orthorhombic Ga2Pt3As (Cmcm)
functional: r²SCAN
volume: 17.1 Å³/atom

tetragonal calcium chromate(VI) (I41/a)
functional: r²SCAN
volume: 12.3 Å³/atom
measured: CaCrO4 (I41/amd): volume 13.89 Å³/atom (diffraction)

trigonal Bi4Mg5Ca (P-3m1)
functional: r2SCAN+rVV10
volume: 28.6 Å³/atom

tetragonal InRh4Y2Ge3 (P-4m2)
functional: r²SCAN
volume: 18.2 Å³/atom

monoclinic PaCe2Rb3S6 (C2/m)
functional: r2SCAN+rVV10
volume: 29.0 Å³/atom

rhombohedral SrCs6I8 (R-3)
functional: r2SCAN+rVV10
volume: 52.3 Å³/atom

cubic WMnCaSrO6 (F-43m)
functional: r2SCAN+U
volume: 12.8 Å³/atom

Lu5Y11O24 (P1)
functional: r²SCAN
volume: 14.6 Å³/atom

monoclinic ordered ScHf1.5Ti0.5N3 (C2/m)
functional: r²SCAN
volume: 11.2 Å³/atom

rhombohedral VFe3Li2O8 (R-3m)
functional: r2SCAN+U
volume: 10.4 Å³/atom

monoclinic Pt2Y3La2 (C2/m)
functional: r²SCAN
volume: 28.7 Å³/atom

tetragonal SnGa4Ba4Se12 (P-421c)
functional: r2SCAN+rVV10
volume: 28.8 Å³/atom
measured: volume 28.69 Å³/atom (153 K, diffraction)